## Rh [Fm-3m]
AM05 results
cell volume per atom: 13 Å3/atom
experimental value: volume 13.75 Å³/atom (diffraction)

## LiZnN [F-43m]
optB86b-vdW results
cell volume per atom: 10 Å3/atom
experimental value: volume 9.67 Å³/atom (diffraction)

## Sr2SnS3F2 [Pnma]
PBEsol results
cell volume per atom: 20 Å3/atom
experimental value: volume 20.79 Å³/atom (diffraction)

## C15 ZrMo2
r²SCAN+rVV10 results
cell volume per atom: 18 Å3/atom
experimental value: volume 18.36 Å³/atom (diffraction)

## B2 TmZn
r2SCAN results
cell volume per atom: 21 Å3/atom
experimental value: volume 21.70 Å³/atom (diffraction)

## MgTe2O5 [Pbcn]
HSE06+D3 results
cell volume per atom: 14 Å3/atom
experimental value: volume 14.44 Å³/atom (295 K, diffraction)

## skutterudite RhAs3
PBEsol, at 300 K with vibrations, on the crystal relaxed again in that results
cell volume per atom: 19 Å3/atom
experimental value: volume 18.86 Å³/atom (diffraction)

## orthorhombic SiP
MS2 results
cell volume per atom: 22 Å3/atom
experimental value: volume 20.64 Å³/atom (293 K, diffraction)

## h-HoMnO3
r²SCAN+U, at 300 K with vibrations results
cell volume per atom: 12 Å3/atom
experimental value: volume 12.43 Å³/atom (diffraction)

## ThOTe [P4/nmm]
SCAN results
cell volume per atom: 22 Å3/atom
experimental value: volume 21.27 Å³/atom (100 K, diffraction)

## CaNb2O6 [Pbcn]
revPBE+D3 results
cell volume per atom: 13 Å3/atom
experimental value: volume 12.41 Å³/atom (diffraction)

## Si
r2SCAN results
cell volume per atom: 20 Å3/atom
experimental value: volume 20.02 Å³/atom (300 K, diffraction)

## wurtzite-stannite Cu2CdGeS4
RPBE results
cell volume per atom: 21 Å3/atom
experimental value: volume 19.85 Å³/atom (diffraction)

## beta-K3AlF6 [I4/m]
HSE06 results
cell volume per atom: 16 Å3/atom

## cubic BAs [F-43m]
PBE+D3 results
cell volume per atom: 14 Å3/atom
experimental value: volume 13.63 Å³/atom (diffraction)

## tetragonal Fe2B [I4/mcm]
optB88-vdW results
cell volume per atom: 9 Å3/atom
experimental value: volume 9.24 Å³/atom (diffraction)